Task: estimate the r²SCAN result for CoPtSi2 (Pmc21).
Answer: heat of formation -0.6 eV/atom

Q: What does LDA give for N at the C position (N_C) in tetragonal LaB5C (P4mm) (1/4 substitution)?
A: The density of electronic states g(E) within roughly 0.4 eV on either side of the Fermi level is 0.248 states/eV per atom.

Q: What does r²SCAN+D3(BJ) give for the (10-10) surface of trigonal ordered W0.5Mo0.5N (P-3m1) (film 9.8 angstroms in thickness)?
A: The E_surf is 2.6 J m-2.

Q: What does PET-OMat-S (machine-learned potential) give for substitutional N (N_C) in a sheet of C (1/32 substitution)?
A: The substitution energy E_sub is 0.2 eV.

Experiment gives SiO2 (amorphous) an electron affinity of 0.9 eV (300 K, approximate).
Task: estimate the HSE06@PBE result for the (110) surface of orthorhombic tridymite (SiO2) (C2221) (4.4 Å film).
Answer: CBM depth below vacuum 2.4 eV

Task: estimate the PBE result for the (100) surface of orthorhombic ordered Ga0.5Al0.5As (Pmn2_1) (film 8.1 angstroms in thickness).
Answer: computed E_gap 1.1 eV

Q: What does PBEsol+D3(BJ) give for Zn at the Ga position (Zn_Ga) in rhombohedral ordered Ga0.5Al0.5N (R3m) (1/7 substitution) (remark: doubtful: it includes the strain energy of another functional's geometry)?
A: The substitution energy E_sub is 2.6 eV.

Q: What does vdW-DF-cx give for a (100) film of GaSb (about 11 Å thick)?
A: The E_vac − E_F is 4.2 eV.

In the lab, CuInTe2 (I-42d) shows a band gap of 0.98 eV.
Q: What does optB86b-vdW give for chalcopyrite CuInTe2 (remark: doubtful: the gap is so narrow that the bands may be crossed or inverted)?
A: The computed E_gap is 0.1 eV.

Task: estimate the PBEsol result for the (100) surface of epsilon-Cu3Sn (Pmmn) (film 8.5 angstroms in thickness).
Answer: E_vac − E_F 4.7 eV

Q: What does PBE give for rhombohedral CsO3Cl (R3m)?
A: The ε(0) is 6.

Q: What does PBE give for orthorhombic VTaO4 (Pmn2_1)?
A: The volume is 11 Å³ per atom.